{"compound": "B1 cadmium(II) selenide", "system": "(110) plane strained biaxially by -1.2%", "method": "PET-MAD-S 1.6 (machine-learned potential)", "lowest ω_opt(Γ) (< 0 if imaginary) [1/cm]": 97.64}
{"compound": "trigonal indium gallium aluminum nitride InGaAlN3", "space_group": "#156", "system": "under 5 GPa pressure", "method": "DFT (r2SCAN)", "lowest ω_opt(Γ) (< 0 if imaginary) [1/cm]": 90.81, "lattice thermal conductivity (κ_xx + κ_yy + κ_zz)/3 at 300 K [W m-1 K-1]": 75.99, "κ_lat ⊥ c at 300 K [W m-1 K-1]": 91.39, "lattice thermal conductivity parallel to c (300 K) [W m-1 K-1]": 45.20, "average lattice thermal conductivity of the isotopically pure crystal at 300 K [W m-1 K-1]": 78.43}
{"compound": "beta-trisilicon tetranitride", "system": "+1% strain applied along the [0001] axis", "measured": "unstrained Si3N4 (P63/m): thermal conductivity 30 W/(m K) (ceramic, hot-pressed with sintering aids), thermal conductivity 69 W/(m K) (in the basal plane, 300 K); unstrained Si3N4 (β, P63/m): thermal conductivity 180 W/(m K) (along c, from thermal diffusivity)", "method": "DFT (r2SCAN)", "lowest ω_opt(Γ) (< 0 if imaginary) [1/cm]": 183.0, "lattice thermal conductivity (κ_xx + κ_yy + κ_zz)/3 at 300 K [W m-1 K-1]": 196.4, "κ_lat ⊥ c at 300 K [W m-1 K-1]": 135.3, "lattice thermal conductivity parallel to c (300 K) [W m-1 K-1]": 318.6, "average lattice thermal conductivity of the isotopically pure crystal at 300 K [W m-1 K-1]": 206.8}
{"compound": "trigonal titanium tin oxide TiSn2O6", "space_group": "#162", "method": "DFT-PBEsol", "lowest ω_opt(Γ) (< 0 if imaginary) [1/cm]": 77.33, "⟨ε_∞⟩": 5.965, "directionally averaged long-wavelength refractive index": 2.442, "double refraction (n_e − n_o)": 0.001}
{"compound": "TiTaMnNi", "space_group": "F-43m", "system": "-0.5% biaxial strain in the (001) plane", "method": "DFT-PBEsol", "lowest ω_opt(Γ) (< 0 if imaginary) [1/cm]": 173.2}
{"compound": "BaScZn4", "space_group": "Pmmm", "method": "hybrid DFT (HSE06)", "lowest ω_opt(Γ) (< 0 if imaginary) [1/cm]": 72.71}
{"compound": "KCl3", "space_group": "R-3m", "method": "DFT (r2SCAN)", "lowest ω_opt(Γ) (< 0 if imaginary) [1/cm]": 72.18}
{"compound": "orthorhombic BFCl2", "space_group": "#63", "method": "optB88-vdW", "lowest ω_opt(Γ) (< 0 if imaginary) [1/cm]": 42.12}